First-principles data

Compound; Space group; System; experiment; Theory; Result
ScLuH2O2; #115; -; -; DFT-r2SCAN; net magnetization 0.00 μ_B/atom
PtRh3Y4SbTe3; #160; temperature: 600, bands: hse06, carriers: holes, doping: 19; -; phonons at Γ and the response to a field (r2SCAN+rVV10); "relative permittivity εr (static, AMSET input) 20.3; effective PO phonon energy ħω_PO 22 meV"
Li3Se4; #12; gap: HSE06, wavelength: 193, period: 100, width: 30, height: 150; -; Meep, on r2SCAN+D4 with the gap of HSE06; "extinction ratio of the wire grid at 193 nm 39.2 dB; transmittance of the wire-grid polariser at a wavelength of 193 nm 28 %"
HgTaO3; I4122; -; -; DFT-r2SCAN; formation enthalpy -2.30 eV atom⁻¹
TaCu2AgTe4(102); #111; -; -; r2SCAN+rVV10; specific surface energy 0.64 J m⁻²
Al2MgSiN4; #121; -; -; r2SCAN+rVV10; theoretical band gap Eg 3.76 eV
PbMg2CaBa2Sb3; #164; -; -; DFT-r2SCAN; formation enthalpy -0.98 eV atom⁻¹
cubic BN; -; -; volume = 5.91 Å³/atom (diffraction); DFT-HSE06; volume per atom 5.8 Å³/atom
AgCsSe; #63; -; -; a learned potential, quasi-harmonic to first order, on a structure that the potential relaxed and DFT didn't; "direction-averaged linear CTE at room temperature (MLIP) 25.8 ppm/K; Grüneisen γ (300 K, ML potential) 1.11; (∂P/∂T)_V at room temperature from a machine-learned interatomic potential 1.29 MPa/K; αa(300 K) from a machine-learned interatomic potential 36.0 ppm/K; linear thermal expansivity parallel to b at room temperature (machine-learned force field) 6.0 ppm/K; MLIP-predicted c-axis CTE at room temperature 35.6 ppm/K"
SnZn3GeTe5; #160; -; -; r2SCAN+rVV10; formation enthalpy -0.36 eV atom⁻¹
Cu2LaBaO6; #225; -; -; DFT-r2SCAN; "shear modulus G 92 GPa; Young's modulus of elasticity 234 GPa"
Ga2Ge2Se; I41/amd; (215) surface; -; DFT-r2SCAN; specific surface energy 0.74 J m⁻²